First-principles data

SevenNet-0 (machine-learned potential) predicts that HfPtCo2Ni2 (space group No. 44) (1/1 superlattice) has a formation energy from the elements of -0.46 eV per atom.
LAK predicts that Cd2Ti4SiC (space group No. 10) (1/1 superlattice) has a spectral reflectance at 589 nm of 52.67 %, a refractive index at 589 nm of 2.912, an imaginary part of the refractive index at 589 nm of 3.051, a refractive index at 193 nm of 1.246 and an imaginary part of the refractive index at 193 nm of 2.236.
PET-OMat-S (machine-learned potential) gives tetragonal GeP a volume of 18.3 A^3/atom. Experiment gives GeP (C2/m) a volume of 20.75 Å³/atom (90 K, diffraction).
r2SCAN+D3(BJ) gives a 2D form of HfBiTe an E_vac − EF of 4.66 eV.
v2-sregTM gives Mo6AlPt (space group No. 200) (1/1 superlattice) a theoretical band gap of 0.00 eV.
PET-OMat-S (machine-learned potential) predicts that TaNi3AlGa (space group No. 47) (1/1 superlattice) has a modulus of rigidity (Hill average) of 58.31 GPa, a polycrystalline Young's modulus (Hill) of 157.2 GPa, a Poisson's ratio νH in the Hill approximation of 0.348, an aggregate compressional wave velocity VP of 5.060 km s⁻¹, a polycrystalline transverse sound velocity of 2.443 km s⁻¹ and a ΘD (elastic) of 349.0 K.
WC gives YCoFeSiGe (space group No. 115) (1/1 superlattice) a DOS within ~0.4 eV of EF of 0.624 states/eV per atom.
r²SCAN predicts that Co6AlGa (space group No. 123) (1/1 superlattice) has a total magnetic moment per atom of 1.20 μB/atom.
LDA predicts that Zn2C (space group No. 225) has a modulus of rigidity (Hill average) of 92.89 GPa, a polycrystalline Young's modulus (Hill) of 235.0 GPa, an elastic stiffness c11 of 339.8 GPa, an elastic stiffness c12 of 79.87 GPa, an elastic stiffness c44 of 74.00 GPa and a Poisson's ratio νH in the Hill approximation of 0.265.
PBEsol gives LaTaFeSn2 (space group No. 65) (2/2 superlattice) a total magnetic moment per atom of 0.43 μB/atom.
vdW-DF gives YGe3 (space group Cmcm) a DOS within ~0.4 eV of EF of 0.320 states/eV per atom.
PBEsol gives CuIrAl10 (space group Pmmm) (2 + 2 superlattice) a volume of 15.3 A^3/atom.
r²SCAN gives PdPtNi2Ge2 (space group No. 11) (2/2 superlattice) a calculated density of 11.53 g/cm³, a nearest-neighbor distance averaged over all atoms of 2.387 Å, a lattice constant a of 6.189 Å, a b-axis lattice constant of 3.637 Å, a lattice parameter c of 7.221 Å and a β (conventional cell) of 90.06 degrees.
PBEsol predicts that Sc2AsBi (space group No. 166) has a formation energy from the elements of -1.05 eV per atom.
rev-vdW-DF2 predicts that Sn2SeS (space group Pm) (1 + 1 superlattice) has a hole effective mass mh* harmonically averaged over directions of 0.140 m0.
vdW-DF gives orthorhombic Cu2GeSe3 (space group Imm2) (remark: doubtful: it includes the strain energy of another functional's geometry) a formation energy from the elements of -0.13 eV per atom. Measurements on it find a formation enthalpy of -173.9 kJ/mol, or -0.3004 eV/atom (298 K, EMF).
HSE06+D3 predicts that a sheet of BSe (two layers, turned 180°, Se over a hollow) has a theoretical Eg^dir of 4.007 eV and an interlayer binding energy of the bilayer of 0.211 J/m².
r²SCAN predicts that Mo4Rh2CoNi (space group No. 11) (2/2 superlattice) has a formation energy from the elements of -0.04 eV per atom.
BEEF-vdW predicts that NbCoGe (space group No. 62) has a DOS within ~0.4 eV of EF of 0.626 states/eV per atom.
HSE06 gives Rb4ZnCdPbSn (space group No. 8) a volume of 42.2 A^3/atom.
r²SCAN gives LaFe2Sn2 (space group No. 139) a total magnetic moment per atom of 1.13 μB/atom.
rSCAN predicts that In2Ga2P2AsSb (space group C2) (1 + 1 superlattice) has a formation energy from the elements of -0.34 eV per atom.
HSE06 predicts that CaPd2SiP (space group No. 107) has a DOS within ~0.4 eV of EF of 0.324 states/eV per atom.
rVV10 predicts that a 2D form of NiO2 has a formation energy from the elements of -0.81 eV per atom.
PET-OMAD-S (machine-learned potential) predicts that W6SnPb (space group F4132) (2 + 2 superlattice) has an incompressibility of 241 GPa.
HSE06 predicts that Mn2CoRhZn4 (space group P4/mmm) (1 + 1 superlattice) has a theoretical band gap of 0.00 eV.
MS-PBEl gives SrAuSi (space group No. 187) (remark: doubtful: it includes the strain energy of another functional's geometry) a formation energy from the elements of -0.63 eV per atom.
LDA predicts that cubic LaAlO3 (space group No. 221) has a volume of 10.5 A^3/atom. In the lab, LaAlO3 (Pm-3m) shows a volume of 11.11 Å³/atom (diffraction).
MACE-MPA-0 (machine-learned potential) predicts that Ag2In2SeSTe2 (space group No. 160) (1/1 superlattice) has an incompressibility of 41 GPa.
PBEsol predicts that Ta3Al (space group No. 63) (remark: doubtful: two programs disagree under PBEsol) has an imaginary part of the refractive index at 589 nm of 3.186 and an imaginary part of the refractive index at 193 nm of 2.073.
PBEsol gives Na2SrSeS (space group No. 156) (3/3 superlattice) a volume of 25.6 A^3/atom.
PET-OMat-S (machine-learned potential) predicts that ZnPbBi2 (space group No. 123) has a volume of 28.5 A^3/atom.